With AM05, we obtain for BaSrTi2O6 (BST50) in P4mm (+3% biaxial strain in the (001) plane) a conduction-band effective mass of 0.58 m0.

Calculations on Ru2CoPtSi8 in P2/m with PET-OMat-S (machine-learned potential) yield a compression modulus of 158 GPa.

Calculations on ordered In0.5Ga0.5P in P3m1 (P3m1 order with 25% unlike pairs) with GFN1-xTB (tight binding) yield a mean atomic volume of 24.1 Å^3/atom.

Calculations on MgCdTe2 in R3m with DFT (PBE) yield a density of 4.604 g/cc, a mean NN distance of 2.832 angstrom, an a of 4.646 angstrom, a c-axis lattice parameter of 22.69 angstrom and a minimum nearest-neighbour distance for Cd of 2.859 angstrom.

Calculations on ordered Sc0.5Ga0.5N in P4/mmm with PET-MAD-S 1.6+D3(BJ) (machine-learned potential) yield a mean atomic volume of 10.4 Å^3/atom.

Calculations on ScSbSTe2 in Pm with DFT (PBEsol) yield a hole effective mass (harmonic mean over directions) of 0.619 m0.

Calculations on Ba2ZnSeO6 in Fm-3m with HSE06 hybrid DFT yield a calculated bandgap energy of 0.77 eV.

Calculations on Sr2FeTaO6 in P4/mmm with WC yield a density of states within about 0.2 eV of the Fermi energy of 0.256 states/eV per atom, a spin polarization near the Fermi level of -45.43 % and a maximum local spin moment of 3.316 μB.

With B3LYP, we obtain for SnSi2O6 in C222 (at 3 GPa) a calculated smallest direct gap of 5.428 eV.

With DFT (PBE), we obtain for YNbO4 in P-4m2 a frequency of the lowest Γ-point optical mode (negative values denote imaginary frequencies) of -202.2 cm⁻¹.

As measured, TaTe2 (C2/m) has a volume of 26.32 Å³/atom (diffraction). With DFT-LDA, we obtain for TaTe2 (tantalum ditelluride) in Pa-3 a mean atomic volume of 25.5 Å^3/atom.

Calculations on InCu7O4 in C2/m with MACE-MPA-0 (machine-learned potential) (remark: without LO-TO splitting) yield an ω_max(Γ) of 627 cm⁻¹.

Calculations on ordered Hf0.25Ti0.75N in R-3m with PW91 yield a density of states within about 0.2 eV of the Fermi energy of 0.390 states/eV per atom.

With DFT-LDA, we obtain for Ga4Te2SeS in P3m1 (-2.4% biaxial strain in the (0001) plane) a mean atomic volume of 25.0 Å^3/atom.

With DFT-LDA, we obtain for WMoP2I2 in P-6m2 (on the lattice of WMoAs2I2) a density of states within about 0.2 eV of the Fermi energy of 0.918 states/eV per atom.

With PBE+D3(BJ), we obtain for TiS2 (titanium disulfide) in P-3m1 (-1.2% uniaxial strain along [1-100]) an average lateral strain of 0.223 %.

Calculations on KVH3 in Pm-3m with DFT (PBE) yield a formation energy of -0.05 eV per atom.

As measured, NaOH (P21/m) has a volume of 10.98 Å³/atom (diffraction). With DFT (PBE), we obtain for α-NaOH in Cmcm a mean atomic volume of 11.2 Å^3/atom.

Experiment gives TiPt (B2, Pm-3m) at ambient pressure a = 3.192 Å. Calculations on B2 TiPt in Pm-3m (at 9 GPa) with DFT (PBEsol) yield an a of 3.098 angstrom, a density of 13.57 g/cc and a mean NN distance of 2.683 angstrom.

With DFT (PBEsol), we obtain for Sr2SbCl in P4/mmm a density of 4.117 g/cc, a mean NN distance of 2.987 angstrom, an a of 5.618 angstrom, a c-axis lattice parameter of 4.248 angstrom and an average distance from the Cl site to its 4 nearest neighbors of 2.809 angstrom.

With DFT (PBEsol), we obtain for Li4GeO4 (lithium orthogermanate) in Cmcm a formation energy of -2.07 eV per atom.

With r²SCAN+rVV10, we obtain for W2Nb3 in Fmmm a calculated bandgap energy of 0.00 eV.

Calculations on LaZn3C2 in P6/mmm with r²SCAN+rVV10 yield a formation energy of 0.58 eV per atom.

Calculations on Na6Te5O in P31m with DFT (PBEsol) yield a calculated bandgap energy of 0.00 eV.